Computed values

chalcopyrite BeGeP2
functional: r²SCAN
lattice thermal conductivity along the a axis at 300 K from the Boltzmann transport equation with r2SCAN: 66.40 W/mK
b-axis κl at T = 300 K obtained by solving the BTE with the r²SCAN functional: 66.40 W/mK
κL along c at 300 K (r2SCAN-BTE): 69.90 W/mK
MFP below which phonons contribute 50% of κ_lat at 300 K (r²SCAN, BTE): 523.5 nm
average lattice thermal conductivity κL at 300 K without isotope scattering (Boltzmann transport equation, r2SCAN): 80.68 W/mK
four-phonon scattering rate of heat-carrying phonons normalized to their total rate at 300 K (Boltzmann equation, r2SCAN functional): 5.4 %

Cu2BeSnTe4 (I-4)
functional: r2SCAN+rVV10
lattice thermal conductivity along the a axis at 300 K from the Boltzmann transport equation with r2SCAN: 9.84 W/mK
b-axis κl at T = 300 K obtained by solving the BTE with the r²SCAN functional: 9.84 W/mK
κL along c at 300 K (r2SCAN-BTE): 8.39 W/mK
MFP below which phonons contribute 50% of κ_lat at 300 K (r²SCAN, BTE): 131.3 nm
average lattice thermal conductivity κL at 300 K without isotope scattering (Boltzmann transport equation, r2SCAN): 9.61 W/mK
four-phonon scattering rate of heat-carrying phonons normalized to their total rate at 300 K (Boltzmann equation, r2SCAN functional): 13.8 %

RbB2AsO6 (R-3)
functional: r²SCAN
lattice thermal conductivity along the a axis at 300 K from the Boltzmann transport equation with r2SCAN: 11.95 W/mK
b-axis κl at T = 300 K obtained by solving the BTE with the r²SCAN functional: 11.95 W/mK
κL along c at 300 K (r2SCAN-BTE): 2.40 W/mK
MFP below which phonons contribute 50% of κ_lat at 300 K (r²SCAN, BTE): 22.1 nm
average lattice thermal conductivity κL at 300 K without isotope scattering (Boltzmann transport equation, r2SCAN): 8.90 W/mK
four-phonon scattering rate of heat-carrying phonons normalized to their total rate at 300 K (Boltzmann equation, r2SCAN functional): 9.5 %

β-NaFeO2-type MgSiN2
functional: r2SCAN+rVV10
lattice thermal conductivity along the a axis at 300 K from the Boltzmann transport equation with r2SCAN: 54.49 W/mK
b-axis κl at T = 300 K obtained by solving the BTE with the r²SCAN functional: 62.59 W/mK
κL along c at 300 K (r2SCAN-BTE): 61.83 W/mK
MFP below which phonons contribute 50% of κ_lat at 300 K (r²SCAN, BTE): 221.0 nm
average lattice thermal conductivity κL at 300 K without isotope scattering (Boltzmann transport equation, r2SCAN): 62.49 W/mK
four-phonon scattering rate of heat-carrying phonons normalized to their total rate at 300 K (Boltzmann equation, r2SCAN functional): 2.0 %
experiment: thermal conductivity = 23 W/(m K) (ceramic, 300 K), thermal conductivity = 23 W/(m K) (polycrystal, 300 K)

Cu2InAlSe3S (P1)
functional: r²SCAN
lattice thermal conductivity along the a axis at 300 K from the Boltzmann transport equation with r2SCAN: 5.08 W/mK
b-axis κl at T = 300 K obtained by solving the BTE with the r²SCAN functional: 4.92 W/mK
κL along c at 300 K (r2SCAN-BTE): 5.15 W/mK
MFP below which phonons contribute 50% of κ_lat at 300 K (r²SCAN, BTE): 185.5 nm
average lattice thermal conductivity κL at 300 K without isotope scattering (Boltzmann transport equation, r2SCAN): 4.99 W/mK
four-phonon scattering rate of heat-carrying phonons normalized to their total rate at 300 K (Boltzmann equation, r2SCAN functional): 14.0 %

CdInAsS (R3m)
functional: r2SCAN+rVV10
lattice thermal conductivity along the a axis at 300 K from the Boltzmann transport equation with r2SCAN: 12.54 W/mK
b-axis κl at T = 300 K obtained by solving the BTE with the r²SCAN functional: 12.54 W/mK
κL along c at 300 K (r2SCAN-BTE): 12.20 W/mK
MFP below which phonons contribute 50% of κ_lat at 300 K (r²SCAN, BTE): 173.7 nm
average lattice thermal conductivity κL at 300 K without isotope scattering (Boltzmann transport equation, r2SCAN): 12.67 W/mK
four-phonon scattering rate of heat-carrying phonons normalized to their total rate at 300 K (Boltzmann equation, r2SCAN functional): 30.2 %

Zn2AuInTe4 (I-4)
functional: r²SCAN
lattice thermal conductivity along the a axis at 300 K from the Boltzmann transport equation with r2SCAN: 1.04 W/mK
b-axis κl at T = 300 K obtained by solving the BTE with the r²SCAN functional: 1.04 W/mK
κL along c at 300 K (r2SCAN-BTE): 0.91 W/mK
MFP below which phonons contribute 50% of κ_lat at 300 K (r²SCAN, BTE): 17.1 nm
average lattice thermal conductivity κL at 300 K without isotope scattering (Boltzmann transport equation, r2SCAN): 1.01 W/mK
four-phonon scattering rate of heat-carrying phonons normalized to their total rate at 300 K (Boltzmann equation, r2SCAN functional): 30.3 %

Na2AuP (C2/c)
functional: r²SCAN
lattice thermal conductivity along the a axis at 300 K from the Boltzmann transport equation with r2SCAN: 1.80 W/mK
b-axis κl at T = 300 K obtained by solving the BTE with the r²SCAN functional: 1.34 W/mK
κL along c at 300 K (r2SCAN-BTE): 2.69 W/mK
MFP below which phonons contribute 50% of κ_lat at 300 K (r²SCAN, BTE): 24.9 nm
average lattice thermal conductivity κL at 300 K without isotope scattering (Boltzmann transport equation, r2SCAN): 1.90 W/mK
four-phonon scattering rate of heat-carrying phonons normalized to their total rate at 300 K (Boltzmann equation, r2SCAN functional): 11.0 %

SrPtTeO6 (P312)
functional: r²SCAN
lattice thermal conductivity along the a axis at 300 K from the Boltzmann transport equation with r2SCAN: 12.65 W/mK
b-axis κl at T = 300 K obtained by solving the BTE with the r²SCAN functional: 12.65 W/mK
κL along c at 300 K (r2SCAN-BTE): 4.39 W/mK
MFP below which phonons contribute 50% of κ_lat at 300 K (r²SCAN, BTE): 37.4 nm
average lattice thermal conductivity κL at 300 K without isotope scattering (Boltzmann transport equation, r2SCAN): 9.99 W/mK
four-phonon scattering rate of heat-carrying phonons normalized to their total rate at 300 K (Boltzmann equation, r2SCAN functional): 4.6 %

LiMoO2 (F-43m)
functional: r²SCAN
lattice thermal conductivity along the a axis at 300 K from the Boltzmann transport equation with r2SCAN: 12.35 W/mK
b-axis κl at T = 300 K obtained by solving the BTE with the r²SCAN functional: 12.35 W/mK
κL along c at 300 K (r2SCAN-BTE): 12.35 W/mK
MFP below which phonons contribute 50% of κ_lat at 300 K (r²SCAN, BTE): 66.3 nm
average lattice thermal conductivity κL at 300 K without isotope scattering (Boltzmann transport equation, r2SCAN): 12.64 W/mK
four-phonon scattering rate of heat-carrying phonons normalized to their total rate at 300 K (Boltzmann equation, r2SCAN functional): 2.9 %

LiAg3Si2O6 (P2_1)
functional: r2SCAN+rVV10
lattice thermal conductivity along the a axis at 300 K from the Boltzmann transport equation with r2SCAN: 1.49 W/mK
b-axis κl at T = 300 K obtained by solving the BTE with the r²SCAN functional: 0.92 W/mK
κL along c at 300 K (r2SCAN-BTE): 1.05 W/mK
MFP below which phonons contribute 50% of κ_lat at 300 K (r²SCAN, BTE): 2.1 nm
average lattice thermal conductivity κL at 300 K without isotope scattering (Boltzmann transport equation, r2SCAN): 1.15 W/mK
four-phonon scattering rate of heat-carrying phonons normalized to their total rate at 300 K (Boltzmann equation, r2SCAN functional): 14.3 %

AgInAl4Te8 (C2)
functional: r2SCAN+rVV10
lattice thermal conductivity along the a axis at 300 K from the Boltzmann transport equation with r2SCAN: 2.35 W/mK
b-axis κl at T = 300 K obtained by solving the BTE with the r²SCAN functional: 2.40 W/mK
κL along c at 300 K (r2SCAN-BTE): 2.38 W/mK
MFP below which phonons contribute 50% of κ_lat at 300 K (r²SCAN, BTE): 95.8 nm
average lattice thermal conductivity κL at 300 K without isotope scattering (Boltzmann transport equation, r2SCAN): 2.40 W/mK
four-phonon scattering rate of heat-carrying phonons normalized to their total rate at 300 K (Boltzmann equation, r2SCAN functional): 12.5 %

defect chalcopyrite CoGa2S4
functional: r²SCAN
remark: without scattering by spins
lattice thermal conductivity along the a axis at 300 K from the Boltzmann transport equation with r2SCAN: 15.35 W/mK
b-axis κl at T = 300 K obtained by solving the BTE with the r²SCAN functional: 15.35 W/mK
κL along c at 300 K (r2SCAN-BTE): 19.90 W/mK
average lattice thermal conductivity κL at 300 K without isotope scattering (Boltzmann transport equation, r2SCAN): 17.16 W/mK
largest eigenvalue of κ_lat (r2SCAN, phonon BTE, T = 300 K): 19.90 W/mK

GaIrSe3 (P-3m1)
functional: r2SCAN+rVV10
remark: without scattering by electrons
lattice thermal conductivity along the a axis at 300 K from the Boltzmann transport equation with r2SCAN: 26.88 W/mK
b-axis κl at T = 300 K obtained by solving the BTE with the r²SCAN functional: 26.88 W/mK
κL along c at 300 K (r2SCAN-BTE): 1.05 W/mK
average lattice thermal conductivity κL at 300 K without isotope scattering (Boltzmann transport equation, r2SCAN): 19.11 W/mK
largest eigenvalue of κ_lat (r2SCAN, phonon BTE, T = 300 K): 26.88 W/mK

half-Heusler TiNiSn
functional: r²SCAN
lattice thermal conductivity along the a axis at 300 K from the Boltzmann transport equation with r2SCAN: 17.69 W/mK
b-axis κl at T = 300 K obtained by solving the BTE with the r²SCAN functional: 17.69 W/mK
κL along c at 300 K (r2SCAN-BTE): 17.69 W/mK
MFP below which phonons contribute 50% of κ_lat at 300 K (r²SCAN, BTE): 103.0 nm
average lattice thermal conductivity κL at 300 K without isotope scattering (Boltzmann transport equation, r2SCAN): 18.70 W/mK
four-phonon scattering rate of heat-carrying phonons normalized to their total rate at 300 K (Boltzmann equation, r2SCAN functional): 3.0 %
experiment: thermal conductivity = 9 W/(m K) (half-Heusler, 298 K, approximate value, without excess Ni), thermal conductivity = 8 W/(m K) (half-Heusler, polycrystal, 298 K, approximate, total, arc melted and annealed, steady state)

Be2NiO3 (P-4m2)
functional: r²SCAN
lattice thermal conductivity along the a axis at 300 K from the Boltzmann transport equation with r2SCAN: 136.79 W/mK
b-axis κl at T = 300 K obtained by solving the BTE with the r²SCAN functional: 136.79 W/mK
κL along c at 300 K (r2SCAN-BTE): 41.37 W/mK
MFP below which phonons contribute 50% of κ_lat at 300 K (r²SCAN, BTE): 71.1 nm
average lattice thermal conductivity κL at 300 K without isotope scattering (Boltzmann transport equation, r2SCAN): 116.23 W/mK
four-phonon scattering rate of heat-carrying phonons normalized to their total rate at 300 K (Boltzmann equation, r2SCAN functional): 2.9 %

LaCuTeSe (P2_1/c)
functional: r2SCAN+rVV10
lattice thermal conductivity along the a axis at 300 K from the Boltzmann transport equation with r2SCAN: 1.37 W/mK
b-axis κl at T = 300 K obtained by solving the BTE with the r²SCAN functional: 2.42 W/mK
κL along c at 300 K (r2SCAN-BTE): 1.54 W/mK
MFP below which phonons contribute 50% of κ_lat at 300 K (r²SCAN, BTE): 32.8 nm
average lattice thermal conductivity κL at 300 K without isotope scattering (Boltzmann transport equation, r2SCAN): 1.78 W/mK
four-phonon scattering rate of heat-carrying phonons normalized to their total rate at 300 K (Boltzmann equation, r2SCAN functional): 9.5 %

Cs2InGaTe4 (I-42m)
functional: r2SCAN+rVV10
lattice thermal conductivity along the a axis at 300 K from the Boltzmann transport equation with r2SCAN: 0.80 W/mK
b-axis κl at T = 300 K obtained by solving the BTE with the r²SCAN functional: 0.80 W/mK
κL along c at 300 K (r2SCAN-BTE): 2.07 W/mK
MFP below which phonons contribute 50% of κ_lat at 300 K (r²SCAN, BTE): 12.3 nm
average lattice thermal conductivity κL at 300 K without isotope scattering (Boltzmann transport equation, r2SCAN): 1.23 W/mK
four-phonon scattering rate of heat-carrying phonons normalized to their total rate at 300 K (Boltzmann equation, r2SCAN functional): 11.1 %

HfWRe2N6 (C222_1)
functional: r²SCAN
lattice thermal conductivity along the a axis at 300 K from the Boltzmann transport equation with r2SCAN: 48.24 W/mK
b-axis κl at T = 300 K obtained by solving the BTE with the r²SCAN functional: 43.90 W/mK
κL along c at 300 K (r2SCAN-BTE): 8.96 W/mK
MFP below which phonons contribute 50% of κ_lat at 300 K (r²SCAN, BTE): 72.7 nm
average lattice thermal conductivity κL at 300 K without isotope scattering (Boltzmann transport equation, r2SCAN): 35.35 W/mK
four-phonon scattering rate of heat-carrying phonons normalized to their total rate at 300 K (Boltzmann equation, r2SCAN functional): 3.7 %

ZnSnN2 (Pmc2_1)
functional: r²SCAN
lattice thermal conductivity along the a axis at 300 K from the Boltzmann transport equation with r2SCAN: 61.94 W/mK
b-axis κl at T = 300 K obtained by solving the BTE with the r²SCAN functional: 47.48 W/mK
κL along c at 300 K (r2SCAN-BTE): 51.95 W/mK
MFP below which phonons contribute 50% of κ_lat at 300 K (r²SCAN, BTE): 226.4 nm
average lattice thermal conductivity κL at 300 K without isotope scattering (Boltzmann transport equation, r2SCAN): 63.32 W/mK
four-phonon scattering rate of heat-carrying phonons normalized to their total rate at 300 K (Boltzmann equation, r2SCAN functional): 5.8 %

Zr4O5N2 (I4cm)
functional: r²SCAN
lattice thermal conductivity along the a axis at 300 K from the Boltzmann transport equation with r2SCAN: 6.58 W/mK
b-axis κl at T = 300 K obtained by solving the BTE with the r²SCAN functional: 6.58 W/mK
κL along c at 300 K (r2SCAN-BTE): 7.09 W/mK
MFP below which phonons contribute 50% of κ_lat at 300 K (r²SCAN, BTE): 84.2 nm
average lattice thermal conductivity κL at 300 K without isotope scattering (Boltzmann transport equation, r2SCAN): 6.77 W/mK
four-phonon scattering rate of heat-carrying phonons normalized to their total rate at 300 K (Boltzmann equation, r2SCAN functional): 3.9 %

BeGeN2 (Pna2_1)
functional: r2SCAN+rVV10
lattice thermal conductivity along the a axis at 300 K from the Boltzmann transport equation with r2SCAN: 69.07 W/mK
b-axis κl at T = 300 K obtained by solving the BTE with the r²SCAN functional: 73.23 W/mK
κL along c at 300 K (r2SCAN-BTE): 72.61 W/mK
MFP below which phonons contribute 50% of κ_lat at 300 K (r²SCAN, BTE): 333.5 nm
average lattice thermal conductivity κL at 300 K without isotope scattering (Boltzmann transport equation, r2SCAN): 84.65 W/mK
four-phonon scattering rate of heat-carrying phonons normalized to their total rate at 300 K (Boltzmann equation, r2SCAN functional): 1.0 %

MgSi2P2Cl2 (R-3m)
functional: r2SCAN+rVV10
lattice thermal conductivity along the a axis at 300 K from the Boltzmann transport equation with r2SCAN: 41.66 W/mK
b-axis κl at T = 300 K obtained by solving the BTE with the r²SCAN functional: 41.66 W/mK
κL along c at 300 K (r2SCAN-BTE): 1.17 W/mK
MFP below which phonons contribute 50% of κ_lat at 300 K (r²SCAN, BTE): 105.7 nm
average lattice thermal conductivity κL at 300 K without isotope scattering (Boltzmann transport equation, r2SCAN): 28.91 W/mK
four-phonon scattering rate of heat-carrying phonons normalized to their total rate at 300 K (Boltzmann equation, r2SCAN functional): 9.0 %

Ag2GaBO4 (I-4)
functional: r²SCAN
lattice thermal conductivity along the a axis at 300 K from the Boltzmann transport equation with r2SCAN: 1.60 W/mK
b-axis κl at T = 300 K obtained by solving the BTE with the r²SCAN functional: 1.60 W/mK
κL along c at 300 K (r2SCAN-BTE): 1.22 W/mK
MFP below which phonons contribute 50% of κ_lat at 300 K (r²SCAN, BTE): 4.4 nm
average lattice thermal conductivity κL at 300 K without isotope scattering (Boltzmann transport equation, r2SCAN): 1.48 W/mK
four-phonon scattering rate of heat-carrying phonons normalized to their total rate at 300 K (Boltzmann equation, r2SCAN functional): 31.6 %

Mg2HgS3 (Fdd2)
functional: r²SCAN
lattice thermal conductivity along the a axis at 300 K from the Boltzmann transport equation with r2SCAN: 1.66 W/mK
b-axis κl at T = 300 K obtained by solving the BTE with the r²SCAN functional: 1.73 W/mK
κL along c at 300 K (r2SCAN-BTE): 1.71 W/mK
MFP below which phonons contribute 50% of κ_lat at 300 K (r²SCAN, BTE): 17.4 nm
average lattice thermal conductivity κL at 300 K without isotope scattering (Boltzmann transport equation, r2SCAN): 1.73 W/mK
four-phonon scattering rate of heat-carrying phonons normalized to their total rate at 300 K (Boltzmann equation, r2SCAN functional): 24.3 %

ordered Ge0.25Si0.75O2 (P3_221)
functional: r²SCAN
lattice thermal conductivity along the a axis at 300 K from the Boltzmann transport equation with r2SCAN: 3.25 W/mK
b-axis κl at T = 300 K obtained by solving the BTE with the r²SCAN functional: 3.25 W/mK
κL along c at 300 K (r2SCAN-BTE): 7.43 W/mK
MFP below which phonons contribute 50% of κ_lat at 300 K (r²SCAN, BTE): 38.4 nm
average lattice thermal conductivity κL at 300 K without isotope scattering (Boltzmann transport equation, r2SCAN): 4.71 W/mK
four-phonon scattering rate of heat-carrying phonons normalized to their total rate at 300 K (Boltzmann equation, r2SCAN functional): 28.8 %

PtI2 (R-3)
functional: r2SCAN+rVV10
lattice thermal conductivity along the a axis at 300 K from the Boltzmann transport equation with r2SCAN: 0.84 W/mK
b-axis κl at T = 300 K obtained by solving the BTE with the r²SCAN functional: 0.84 W/mK
κL along c at 300 K (r2SCAN-BTE): 0.73 W/mK
MFP below which phonons contribute 50% of κ_lat at 300 K (r²SCAN, BTE): 54.6 nm
average lattice thermal conductivity κL at 300 K without isotope scattering (Boltzmann transport equation, r2SCAN): 0.81 W/mK
four-phonon scattering rate of heat-carrying phonons normalized to their total rate at 300 K (Boltzmann equation, r2SCAN functional): 12.2 %

Mg3V2O8 (R-3m)
functional: r²SCAN
lattice thermal conductivity along the a axis at 300 K from the Boltzmann transport equation with r2SCAN: 8.70 W/mK
b-axis κl at T = 300 K obtained by solving the BTE with the r²SCAN functional: 8.70 W/mK
κL along c at 300 K (r2SCAN-BTE): 10.27 W/mK
MFP below which phonons contribute 50% of κ_lat at 300 K (r²SCAN, BTE): 32.1 nm
average lattice thermal conductivity κL at 300 K without isotope scattering (Boltzmann transport equation, r2SCAN): 9.30 W/mK
four-phonon scattering rate of heat-carrying phonons normalized to their total rate at 300 K (Boltzmann equation, r2SCAN functional): 4.9 %

K3V5O14 (P31m)
functional: r2SCAN+rVV10
lattice thermal conductivity along the a axis at 300 K from the Boltzmann transport equation with r2SCAN: 1.46 W/mK
b-axis κl at T = 300 K obtained by solving the BTE with the r²SCAN functional: 1.46 W/mK
κL along c at 300 K (r2SCAN-BTE): 0.62 W/mK
MFP below which phonons contribute 50% of κ_lat at 300 K (r²SCAN, BTE): 1.8 nm
average lattice thermal conductivity κL at 300 K without isotope scattering (Boltzmann transport equation, r2SCAN): 1.18 W/mK
four-phonon scattering rate of heat-carrying phonons normalized to their total rate at 300 K (Boltzmann equation, r2SCAN functional): 27.2 %

CuBe3AlO5 (P3m1)
functional: r²SCAN
lattice thermal conductivity along the a axis at 300 K from the Boltzmann transport equation with r2SCAN: 115.66 W/mK
b-axis κl at T = 300 K obtained by solving the BTE with the r²SCAN functional: 115.66 W/mK
κL along c at 300 K (r2SCAN-BTE): 34.32 W/mK
MFP below which phonons contribute 50% of κ_lat at 300 K (r²SCAN, BTE): 52.8 nm
average lattice thermal conductivity κL at 300 K without isotope scattering (Boltzmann transport equation, r2SCAN): 90.96 W/mK
four-phonon scattering rate of heat-carrying phonons normalized to their total rate at 300 K (Boltzmann equation, r2SCAN functional): 5.2 %

Cs2PbGe (I41/a)
functional: r²SCAN
lattice thermal conductivity along the a axis at 300 K from the Boltzmann transport equation with r2SCAN: 0.21 W/mK
b-axis κl at T = 300 K obtained by solving the BTE with the r²SCAN functional: 0.21 W/mK
κL along c at 300 K (r2SCAN-BTE): 0.19 W/mK
MFP below which phonons contribute 50% of κ_lat at 300 K (r²SCAN, BTE): 14.9 nm
average lattice thermal conductivity κL at 300 K without isotope scattering (Boltzmann transport equation, r2SCAN): 0.20 W/mK
four-phonon scattering rate of heat-carrying phonons normalized to their total rate at 300 K (Boltzmann equation, r2SCAN functional): 9.0 %

GaAlGeSiAs2 (P3m1)
functional: r²SCAN
lattice thermal conductivity along the a axis at 300 K from the Boltzmann transport equation with r2SCAN: 49.82 W/mK
b-axis κl at T = 300 K obtained by solving the BTE with the r²SCAN functional: 49.82 W/mK
κL along c at 300 K (r2SCAN-BTE): 31.82 W/mK
MFP below which phonons contribute 50% of κ_lat at 300 K (r²SCAN, BTE): 275.5 nm
average lattice thermal conductivity κL at 300 K without isotope scattering (Boltzmann transport equation, r2SCAN): 46.95 W/mK
four-phonon scattering rate of heat-carrying phonons normalized to their total rate at 300 K (Boltzmann equation, r2SCAN functional): 9.2 %